Simulation summary

TPSS gives Al₅BN₆ (space group #146) (+1% biaxial strain parallel to (0001)) an electron band mass of 0.34 m_e.
rev-vdW-DF2 gives ordered Sn₀.₅Ge₀.₅Se (space group #160) a cell volume per atom of 26.0 Å3/atom.
SevenNet-l3i5 (machine-learned potential) gives Na3AgO3 (space group P42/mnm) (remark: without LO-TO splitting) an ω_max(Γ) of 545 cm^-1.
vdW-DF-C09 gives MnP-type FeP (space group Pnma) (+1% biaxial strain in the (010) plane) (remark: doubtful) a density of electronic states g(E) within roughly 0.2 eV on either side of the Fermi level of 0.230 states/eV per atom.
r²SCAN+D3(BJ) gives CaPb₂I₆ (space group #156) (+1.5% biaxial strain parallel to (0001)) a harmonic mean of the directional hole effective masses of 0.888 m_e.
SevenNet-l3i5 (machine-learned potential) gives NiPt₂Fe (space group #47) a heat of formation of -0.17 eV atom⁻¹.
PET-OMat-S (machine-learned potential) predicts that CuNi2Sn (space group Fm-3m) has a stiffness matrix element C11 of 145.6 GPa, a stiffness matrix element C12 of 153.0 GPa and a stiffness matrix element C44 of 86.07 GPa.
PET-OMat-S (machine-learned potential) gives SnTi₂PbO₆ (space group #225) a longitudinal wave velocity of the polycrystalline aggregate of 6.401 km s⁻¹, an isotropic aggregate VS of 3.526 km s⁻¹ and a ΘD (elastic) of 505.1 K.
rVV10 gives GeGa₂Sb₂Te₇ (space group #156) a heat of formation of -0.12 eV atom⁻¹.
PBEsol gives Ca2TiTaO6 (space group P4/mmm) a density of electronic states g(E) within roughly 0.2 eV on either side of the Fermi level of 0.201 states/eV per atom.
PBEsol gives Fe₂ZnS₄ (space group #227) a crystallographic density Dx of 4.713 g/cc, a mean nearest-neighbour distance of 2.257 Å, a lattice parameter a of 9.512 Å and a ⟨d⟩ from the Fe site to its 6 NNs of 2.251 Å.
When unstrained Mg3Au (P63/mmc) is measured, the volume is 19.72 Å³/atom (diffraction). EAM (force field) gives Mg3Au (space group P63/mmc) (-1.6% biaxial strain in the (0001) plane) a cell volume per atom of 22.2 Å3/atom.
PBE gives FeZrPb₂O₆ (space group #225) a density of electronic states g(E) within roughly 0.2 eV on either side of the Fermi level of 0.376 states/eV per atom, a spin polarization ratio near the Fermi energy of -99.99 % and a maximum atom-resolved spin moment of 1.623 μ_B.
SevenNet-0 (machine-learned potential) predicts that CuZnO2 (space group F-43m) has a G_VRH of 23.36 GPa, a VRH-averaged elastic modulus E of 66.06 GPa, a highest phonon frequency at q = 0 for the cell used in the calculation of 487.6 cm^-1 and a relative energy vs. P-4m2 ordering of -8.754 meV per atom.
PET-OMAD-S (machine-learned potential) predicts that Sn₂Si₃CGe₄ (space group #44) has a G_VRH of 26.62 GPa, a VRH-averaged elastic modulus E of 71.66 GPa, a Poisson's ratio νH in the Hill approximation of 0.346, a HV (empirical estimate) of 4.019 GPa, a longitudinal wave velocity of the polycrystalline aggregate of 4.806 km s⁻¹ and an isotropic aggregate VS of 2.331 km s⁻¹.
LDA predicts that CdBaAsF (space group #129) (remark: doubtful) has an ε(0) of 18.2.
PBEsol gives NiFe₃B₄ (space group #44) (-3% strain along [001], no Poisson relaxation) a density of electronic states g(E) within roughly 0.2 eV on either side of the Fermi level of 0.551 states/eV per atom, a spin polarization ratio near the Fermi energy of -53.31 %, a maximum atom-resolved spin moment of 1.291 μ_B, an E_strained − E_unstrained of 13.33 meV per atom and a uniaxial tensile stress (negative in compression) of -18.90 GPa.
LDA predicts that Sc₂Ge₂Te₅ (space group #164) (-2.25% biaxial strain parallel to (0001)) has a computed energy band gap of 0.37 eV.
r²SCAN+D3(BJ) predicts that ordered Ge₀.₅Si₀.₅O₂ (space group #65) has a computed energy band gap of 4.16 eV.
revTPSS gives PtIr (space group #166) a computed energy band gap of 0.00 eV.
SevenNet-0 (machine-learned potential) predicts that ordered Sn₀.₅Si₀.₅C (space group #115) (remark: without LO-TO splitting) has an ω_max(Γ) of 744 cm^-1.
r²SCAN+rVV10 predicts that NbTa₂HfC₄ (space group #8) (-2.25% biaxial strain parallel to (001)) has a density of electronic states g(E) within roughly 0.2 eV on either side of the Fermi level of 0.292 states/eV per atom.
SevenNet-0 (machine-learned potential) gives Sr2ZrHfO6 (space group C2/m) a heat of formation of -3.35 eV atom⁻¹.
As measured, GaAl2N3 (alloy, P63mc) has a band gap of 4.87 eV (film, optical transmittance and reflectance). PBE gives GaAl2N3 (space group P-3m1) (+2.4% biaxial strain in the (0001) plane) a computed energy band gap of 1.75 eV.
PBE predicts that SrHfZn6Ge3 (space group P-6) (+0.8% biaxial strain in the (0001) plane) has a density of electronic states g(E) within roughly 0.4 eV on either side of the Fermi level of 0.252 states/eV per atom.
PBEsol gives B2 TiNi (space group Pm-3m) (at 9 GPa) (remark: without LO-TO splitting) an ω_max(Γ) of 237 cm^-1.
MACE-MPA-0 (machine-learned potential) gives Ru₂MoTi (space group #123) a cell volume per atom of 14.5 Å3/atom.
PBE0@PBE predicts that ZrSrBaGeO₆ (space group #216) (constrained to the BaSrZrSnO₆ lattice) has a computed energy band gap of 5.59 eV.
Measurements on unstrained MoS2 (2H, P63/mmc) find a hole mass of 0.8 m_e (in the basal plane, 20 K, ARPES). PBE gives 3R-molybdenum(IV) sulfide (space group #160) (-0.5% biaxial strain parallel to (0001)) a harmonic mean of the directional hole effective masses of 0.707 m_e.
MACE-MPA-0 (machine-learned potential) gives Na2Bi2O3Se (space group Imm2) a cell volume per atom of 21.5 Å3/atom.
PBEsol gives PdRbCsBr₅F (space group #44) a cell volume per atom of 30.6 Å3/atom.
PBE gives caesium selenide (space group #194) (under 0.5 GPa pressure) a computed Eg^dir of 1.973 eV.